Calculated properties

Ac2FrSbTe2 (P-3m1, #164) / HSE / theoretical band-gap energy: 1.4 eV
Be4BPS4 (R3m, #160) / HSE / theoretical band-gap energy: 3.4 eV
Mg3AlTe4 (P2/m) / r²SCAN / theoretical band-gap energy: 2.0 eV
Al3CuNi3Si (R3, #146) / r²SCAN / theoretical band-gap energy: 0.0 eV
Sc2GdK3O6 (C2/m, #12) / r²SCAN / theoretical band-gap energy: 3.9 eV
TaNaRbNCl4 (Ama2, #40) / HSE / theoretical band-gap energy: 2.8 eV
Y2Te3 (R-3m) / HSE / theoretical band-gap energy: 1.5 eV
Sr2ZnO3 (C2/c) / HSE / theoretical band-gap energy: 4.2 eV
La4GeS2 (Cmcm, #63) / r²SCAN / theoretical band-gap energy: 0.0 eV
ZnW7 (Cmme, #67) / r²SCAN / theoretical band-gap energy: 0.0 eV
MoTe7S4O27F (P1, #1) / HSE / theoretical band-gap energy: 3.0 eV
AlZn2SiPSe4 (I-4, #82) / HSE / theoretical band-gap energy: 2.5 eV
TaBO4 (I41/amd) / an optimally tuned hybrid with spin-orbit coupling / theoretical band-gap energy: 5.9 eV
TlIrS2 (R-3m) / HSE / theoretical band-gap energy: 0.5 eV
Sc9Bi5O5 (P4/n) / r2SCAN+rVV10 / theoretical band-gap energy: 0.0 eV
AuP5O13 (Pc, #7) / HSE / theoretical band-gap energy: 3.7 eV
Sn3Mg7BiLiO16 (P1, #1) / r²SCAN / theoretical band-gap energy: 2.0 eV
Be2Zn23S24 (P1, #1) / DD-r2SCANH with spin-orbit coupling / theoretical band-gap energy: 3.5 eV
Sb3NF6 (R3, #146) / HSE / theoretical band-gap energy: 5.1 eV
Pd3Rb2Se4 (Fmmm, #69) / HSE / theoretical band-gap energy: 1.6 eV
Ir2BaP2 (P3_221, #154) / HSE / theoretical band-gap energy: 0.5 eV
NaBiS2 (Fd-3m) / HSE06 with spin-orbit coupling / theoretical band-gap energy: 1.7 eV; vs expt.: NaBiS2 (alloy, Fm-3m): band gap = 1.4 eV (nanostructure, optical absorption)
ScBiTe3 (R3m, #160) / r²SCAN / theoretical band-gap energy: 1.3 eV
K3GeTe3 (C2/c, #15) / DD-r2SCANH with spin-orbit coupling / theoretical band-gap energy: 2.4 eV